Calculated properties

MgB2GeN4 in I-42m, tetragonal; r2SCAN meta-GGA; ρ_calc 4.281 g/cm^3; mean nearest-neighbour (NN) spacing 1.713 Å; lattice constant a 4.014 Å; lattice parameter c 8.406 Å; mean distance d_avg of the 4 nearest atoms from the B site 1.651 Å
AlNbPt2 in P4/mmm, tetragonal; PET-OMAD-S (machine-learned potential); Voigt–Reuss–Hill shear modulus 85.23 GPa; isotropic Young's modulus in the Voigt–Reuss–Hill (VRH) scheme 225.8 GPa; single-crystal elastic constant C11 325.4 GPa; single-crystal elastic constant C12 124.5 GPa; single-crystal elastic constant C13 188.4 GPa; single-crystal elastic constant C33 284.6 GPa
Ag2H6N2IBr in Pm, monoclinic; DFT (PBEsol); E_form -0.42 eV per atom
MgCdZn2S4 in Cm, monoclinic, (001) biaxial strain, ε = +0.8%; HSE06 hybrid DFT; calculated smallest valence-to-conduction band gap at the same k-point 3.062 eV
B3NP2 in Imm2, orthorhombic, ε_[001] = +3.6%, uniaxial; r2SCAN meta-GGA; longest P–neighbour distance in the first coordination sphere 1.979 Å; average lateral strain -0.587 %
Cu3AsTe2Se2 in C2, monoclinic; HSE06 hybrid DFT; volume 24.1 Å³/atom
MoTaNbC3 in P-3m1, trigonal; DFT (PBEsol); single-crystal elastic constant C33 557.9 GPa; single-crystal elastic constant C44 259.4 GPa; Voigt-Reuss-Hill Poisson ratio ν_VRH 0.244; polycrystalline longitudinal elastic wave velocity vl 7.687 km s⁻¹; transverse wave speed cT in a polycrystalline solid 4.475 km s⁻¹; Debye temperature ΘD from the average sound velocity 670.8 K
HoCo3B2 in P6/mmm, hexagonal, ε = +3% along [11-20], all other strain components zero; HSE06 hybrid DFT; highest spin moment of any atom 3.960 μB [expt.: unstrained HoCo3B2 (phase not stated): ordered moment 5.08 μB (for Ho, 4.5 K, neutron diffraction)]
epsilon-InSe, under 4 GPa; HSEsol; calculated smallest valence-to-conduction band gap at the same k-point 1.190 eV [expt.: InSe (P-6m2) at ambient pressure: band gap 1.31 eV (4 K, near-band-edge photoluminescence peak)]
NbTaAl6 in P4/mmm, tetragonal; PBEsol+SOC (remark: doubtful: the average over energy may be far from the value at the Fermi level itself, and can even change the other way); density of states within about 0.2 eV of the Fermi energy 0.143 states/eV per atom
MgScIrPb in F-43m; MACE-MPA-0 (machine-learned potential) (remark: without LO-TO splitting); highest-frequency Γ mode without LO–TO splitting 257 cm-1
Rh4IrPtCu6 in Cm, monoclinic; HSE06 hybrid DFT; calculated VBM–CBM gap 0.00 eV
MgZnHg4S5Se in Cm, monoclinic; r2SCAN meta-GGA; effective mass of electrons 0.08 m_e
HgZnSn2Sb4 in I-4, tetragonal; DFT (PBEsol); lowest optical phonon frequency at Γ (imaginary shown as negative) 30.54 cm-1
Rb2K3AuO2Te in Pmm2; SevenNet-0 (machine-learned potential) (remark: without LO-TO splitting); highest-frequency Γ mode without LO–TO splitting 563 cm-1
LaRu2P2 in I4/mmm, tetragonal; HSE06 hybrid DFT; density of states within about 0.2 eV of the Fermi energy 0.371 states/eV per atom